| crystal | symmetry | method | result | measured |
|---|---|---|---|---|
| Ba3Ag4As4 | Immm | HSE06 with spin-orbit coupling | spin–orbit lowering of the HSE06 gap Eg 0.00 eV | - |
| (001)-oriented Mg₄VO₅ surface | I4/m | r2SCAN+U | VBM depth below vacuum 2.42 eV | - |
| MgZnSi2P4 | I-4 | LAK | density ρ 2.76 g/cm3; ΔE vs. competing phases 11 meV atom⁻¹ | - |
| Cu3Se2 | P-421m | DFT (PBEsol) | bulk elastic modulus 88 GPa | - |
| (210)-oriented Heusler Fe₂MnAl surface | - | DFT (r2SCAN) | work function 4.31 eV | - |
| ordered Cd₀.₂₅Zn₀.₇₅S | P4̄3m | hybrid DFT (HSE06) | computed band gap 2.88 eV | Cd0.25Zn0.75S (alloy, P63mc): band gap = 3.2 eV (film, optical absorption) |
| Fe₂Ni₃ | C2/m | DFT (r2SCAN) | atomic volume 11.1 Å³ per atom | - |
| SrBi2O6 | P-31m | derived from DFT (r2SCAN) | energy gap Eg of the r²SCAN calculation used as input to G₀W₀ 1.77 eV | - |